ScZrV2O6 in P1 | r2SCAN+U | bulk-to-shear modulus ratio 2.35 | longitudinal elastic wave velocity (v_l) 7.71 km/s | sound velocity v_T (shear mode) 4.02 km/s | average sound velocity 4.50 km/s | Debye temperature 596 K | minimal lattice thermal conductivity (k_min) 1.7 W m⁻¹ K⁻¹
half-Heusler FeTaSb in F-43m | r²SCAN | bulk-to-shear modulus ratio 1.92 | longitudinal elastic wave velocity (v_l) 5.28 km/s | sound velocity v_T (shear mode) 2.93 km/s | average sound velocity 3.26 km/s | Debye temperature 376 K | minimal lattice thermal conductivity (k_min) 0.93 W m⁻¹ K⁻¹ [measured: mean speed of sound 2.907 km/s (polycrystal, 300 K, ultrasonic pulse-echo)]
PtMgF6 in R-3 | r²SCAN | bulk-to-shear modulus ratio 1.21 | longitudinal elastic wave velocity (v_l) 3.69 km/s | sound velocity v_T (shear mode) 2.31 km/s | average sound velocity 2.54 km/s | Debye temperature 329 K | minimal lattice thermal conductivity (k_min) 0.87 W m⁻¹ K⁻¹
Al5RhSc6 in Cmmm | r²SCAN (remark: metallic, and in good metals electrons carry most of the heat) | bulk-to-shear modulus ratio 2.08 | longitudinal elastic wave velocity (v_l) 6.28 km/s | sound velocity v_T (shear mode) 3.40 km/s | average sound velocity 3.80 km/s | Debye temperature 425 K | minimal lattice thermal conductivity (k_min) 1.0 W m⁻¹ K⁻¹
LaFeO3 in Imma | r2SCAN+U | bulk-to-shear modulus ratio 2.32 | longitudinal elastic wave velocity (v_l) 6.52 km/s | sound velocity v_T (shear mode) 3.41 km/s | average sound velocity 3.82 km/s | Debye temperature 494 K | minimal lattice thermal conductivity (k_min) 1.4 W m⁻¹ K⁻¹
ScHf2Fe3 in P4/mmm | r²SCAN (remark: metallic, and in good metals electrons carry most of the heat) | bulk-to-shear modulus ratio 1.76 | longitudinal elastic wave velocity (v_l) 5.24 km/s | sound velocity v_T (shear mode) 2.98 km/s | average sound velocity 3.31 km/s | Debye temperature 399 K | minimal lattice thermal conductivity (k_min) 1.0 W m⁻¹ K⁻¹
Au8Ag2Sc in C2/m | r²SCAN (remark: metallic, and in good metals electrons carry most of the heat) | bulk-to-shear modulus ratio 4.07 | longitudinal elastic wave velocity (v_l) 3.40 km/s | sound velocity v_T (shear mode) 1.46 km/s | average sound velocity 1.65 km/s | Debye temperature 189 K | minimal lattice thermal conductivity (k_min) 0.52 W m⁻¹ K⁻¹
ordered BaIn0.5Ga3.5 in P-4m2 | r²SCAN (remark: metallic, and in good metals electrons carry most of the heat) | bulk-to-shear modulus ratio 1.57 | longitudinal elastic wave velocity (v_l) 3.91 km/s | sound velocity v_T (shear mode) 2.30 km/s | average sound velocity 2.55 km/s | Debye temperature 266 K | minimal lattice thermal conductivity (k_min) 0.58 W m⁻¹ K⁻¹